Simulation summary

Compound; Space group; Case; Functional; Remark; Calculated bandgap energy [eV]; lab value
spinel CoCr2O4; Fd-3m; -; DFT-HSE06; -; 3.77; band gap 2.5 eV (single crystal, 10 K, optical conductivity onset from reflectivity)
half-Heusler LiMgP; F4̄3m; +1% strain applied along the [110] axis; HSE06@PBE; -; 2.17; unstrained LiMgP (cubic MgAgAs type (C1b, half-Heusler), F-43m): band gap 2.3 eV (powder, 300 K, UV-Vis diffuse reflectance)
AlGaMgSe4; R3m; -; DFT (LDA); -; 0.00; -
CdI2-type PtSe₂; -; +2.4% strain applied along the [11̄00] axis; DFT-PBE; -; 0.00; PtSe2 (1T, P-3m1): band gap 0.62 eV (film, bilayer, scanning tunneling spectroscopy)
w-BN; P63mc; -; HSE03; -; 6.29; BN (phase not stated): band gap 6.4 eV (300 K, indirect)
Si7Ge; P-43m; -2.4% biaxial strain in the (001) plane; GLLB-SC; -; 0.43; -
Ge₅Si₁₁; Pm; -; DFT-PBE; -; 0.26; -
Y₃AlO₆; Cm; biaxially strained by +1.2% in the (001) plane; HSE06@PBE; -; 5.39; -
GeBi₂Te₄; -; freestanding sheet, -1% in-plane uniaxial strain perpendicular to the shortest lattice vector; revPBE; -; 0.38; -
MgZnGa₄O₈; F4̄3m; -; PBE0; -; 5.06; Zn0.5Mg0.5Ga2O4 (alloy, spinel, Fd-3m): band gap 4.75 eV (single crystal)
CdI2; P42/nmc; on the lattice of HgI2; rVV10; -; 1.65; unstrained CdI2 (phase not stated): band gap 3.48 eV
Cd₂SSe; P4̄m2; P4̄m2 configuration, 67% heteroatomic pairs; DFT-HSE06; -; 1.75; -
NaCrO₂; C2/m; -; LDA+U; -; 2.46; -
NiAgCu₂In₂; P6̄m2; pressure: 3 GPa; rSCAN; -; 0.00; -
NaO₄I; I4₁/a; -2.4% strain applied along the [110] axis; DFT (LDA); -; 1.72; -
Bi2FeAlO6; R3; -1.2% uniaxial strain along [1-100]; DFT-HSE06; "not the ground state; doubtful: the step to a band edge, which was taken from another method's bands, may not hold here"; 3.15; -
VAsBr; -; freestanding sheet; HSEsol; -; 0.00; -
BaPbHfZrO₆; Pmmm; uniaxially strained by +2% along [010], zero transverse strain; HSE06@PBE; -; 4.64; -
Ga₄SnSiO₁₀; Amm2; -; PBE+D3(BJ); -; 2.41; -
MgZnO₂; P3m1; -1.5% strain applied along the [0001] axis; HSE06@PBE; -; 3.62; MgZnO2 (alloy, P63mc): band gap 4.5 eV (film)
LaOBiS₂; -; freestanding sheet, in-plane ε_xx = ε_yy = +1.6%; DFT (LDA); -; 0.86; -
3C-SiC; F-43m; -; r2SCAN+rVV10; -; 1.69; band gap 2.4 eV (3C, 300 K)
Sn₂GeSe₆; P3̄1m; biaxially strained by +2.4% in the (0001) plane; r2SCAN0; -; 1.82; -
CoRu3; R-3m; on the lattice of CoCu3; TPSS; -; 0.00; -
baddeleyite (ZrO₂); -; biaxially strained by -4.5% in the (001) plane; HSE06@PBE; -; 5.95; unstrained ZrO2 (monoclinic, P21/c): band gap 5.83 eV (direct)
KCaZrTaO6; F-43m; -; HSE06@PBE; -; 4.61; -
LiHNb₂O₆; R3; -; PBE0@PBE; -; 5.59; -
PbSe; Cmcm; at 3 GPa; DFT (LDA); doubtful: the k-points may have missed a band edge, or a crossing of bands; 0.53; PbSe (Fm-3m) at ambient pressure: band gap 0.15 eV (12 K, laser emission)
CrB-type CaSi; Cmcm; -; DFT-PBE; -; 0.00; -
SrIBr; P4/nmm; pressure: 1 GPa; DFT-PBE; -; 3.17; SrIBr (Pnma) at ambient pressure: optical gap 5.7 eV (78 K)
TaSi₆C₇; R3m; -; GFN1-xTB (tight binding); -; 0.00; -
LiDyS2; R-3m; -; DFT (LDA); -; 0.00; -